formula  space group  system  method  result  experiment
RbCeTe2  R-3m  -  PBEsol  calculated least direct gap 0.07 eV  -
Li2IrAl  F-43m  (111) slab  PBEsol  surface energy 1.1 J/m²  -
InAl2N3  Cmc21  -  HSE06+D3  calculated band gap 3.7 eV  -
Lu3Pd  Pnma  (011) slab  r2SCAN  surface energy 1.2 J/m²  -
Sr2Sc2O5  C2/m  -  r2SCAN  shear modulus 46 GPa; Young's modulus 118 GPa  -
rock-salt MgTe  -  -  r2SCAN+rVV10  calculated least direct gap 2.88 eV  MgTe (F-43m): band gap = 3.5 eV (quoted in the Experimental column of Table 1)
Sc15In16HfS48  P1  -  HSE06+D3  calculated band gap 0.0 eV  -
AgAsS2  R-3  -  r2SCAN+rVV10  elongation of the equilibrium shape 1; flatness of the equilibrium shape 1.427; share of the equilibrium shape on its main form of face 66 %; mean surface energy of the equilibrium shape 0.37 J/m²; formation energy of a 5 nm particle -0.111 eV per atom; sphericity of the equilibrium shape 0.89  -
BC8 Si  -  -  r2SCAN  shear modulus 74 GPa; Young's modulus 175 GPa  Si (Fd-3m): shear modulus = 65 GPa (single crystal, approximate); Si (diamond cubic, Fd-3m): Young's modulus = 179 GPa (298 K)
MgHf4N5  C2/m  -  r2SCAN  formation energy -1.8 eV per atom  -
TiPd2  I4/mmm  (110) slab  PBEsol  surface energy 1.7 J/m²  -
MnCo5Ga4  R-3m  -  r2SCAN  density 8.94 g/cm³; energy above competing phases 1 meV/atom; cohesive energy 4.03 eV/atom; states at Fermi level 0.58 per eV per atom  -
ZrTe3  P21/m  -  optB86b-vdW  magnetic moment 0.0 μB per atom  -
MgB7  Imma  interstitial N  the study of a defect (r2SCAN, against HSE06's band edges)  defect's formation energy in mid-gap, under the growth that favours it 4.35 eV; interstitial's formation energy in mid-gap, from its element 1.11 eV  -
rock-salt TaC  Fm-3m  -  PBEsol  shear modulus 232 GPa; Young's modulus 570 GPa  shear modulus = 221 GPa, Young's modulus = 540 GPa
TlAuCl4  C2/c  -  r2SCAN+rVV10  shear modulus 6 GPa; Young's modulus 17 GPa  -